DFT results

Within LDA, ordered W0.5Mo0.5N (space group Pmm2) (under uniaxial strain of +0.75% in the [100] direction) is found to have an average volume per atom of 9.9 Å3/atom. Measurements on CdS (P63mc) find a volume of 25.12 Å³/atom (diffraction). wurtzite CdS was studied in LDA, where its average volume per atom equals 23.9 Å3/atom. Re2Mn5O12 (space group C2/m) was studied in PBE+U, where its a equals 11.03 Å, its length of lattice vector b equals 5.607 Å, its unit-cell parameter c equals 7.884 Å and its β (conventional cell) equals 108.5 °. Within PBE+U, Cr2Ti7Na2O19 (space group C2/m) is found to have a ΔE_f of -3.03 eV/atom. As measured, Al2Pt (Fm-3m) has a volume of 17.20 Å³/atom (diffraction). Within PBEsol, Al2Pt (space group P4/mmm) is found to have an average volume per atom of 17.4 Å3/atom. SnSi6C7 (space group R3m) was studied in GFN1-xTB (tight binding), where its electron band mass equals 0.77 mₑ. hcp Ni (space group P63/mmc) (no spin) was studied in PBEsol, where its ΔE relative to the ferromagnetic (FM) start equals 53.73 meV per Ni atom. Within r2SCAN, ordered AlP0.6As0.4 (space group Imm2) is found to have a hole effective mass (harmonic mean over directions) of 0.421 mₑ. Within PBE, AlScSi2O7 (space group C2) (+1.5% biaxial strain parallel to (100)) is found to have an electron band mass of 1.68 mₑ. tetragonal TiPbO3 (space group P4mm) ((001)-plane biaxial strain: +2%, cell clamped out of plane) was studied in B3LYP, where its calculated band gap E_g equals 3.31 eV. Ba2TiSnO6 (space group P4/mmm) (+1% biaxial strain in the (001) plane) was studied in PBEsol, where its strain energy equals 2.534 meV per atom and its direction-averaged in-plane stress σ_ip (positive for tension) equals 3.109 GPa. Within r2SCAN, Na2SO4-V ((001)-plane biaxial strain: +4.5%, cell clamped out of plane) is found to have an electron band mass of 0.53 mₑ. Within LDA, Fe8Mo3Ti (space group P3m1) (under uniaxial strain of -1% in the [0001] direction) is found to have an a of 4.610 Å, a unit-cell parameter c of 7.378 Å, a crystal density of 9.570 g/cm³, a mean nearest-neighbour (NN) spacing of 2.382 Å, a minimum first-shell coordination distance d_min of Mo of 2.658 Å and a maximum distance from Mo to its first-shell neighbors of 2.841 Å. Within LDA, YLaO3 (space group Cm) (+1% biaxial strain parallel to (001)) is found to have an average volume per atom of 14.8 Å3/atom. Within PBEsol, AlB3N2Sb2 (space group P3m1) is found to have an average volume per atom of 13.0 Å3/atom. Within PET-MAD-S 1.6 (machine-learned potential), GeSi3O8 (space group C2) (+3% biaxial strain in the (001) plane) is found to have an average volume per atom of 15.3 Å3/atom.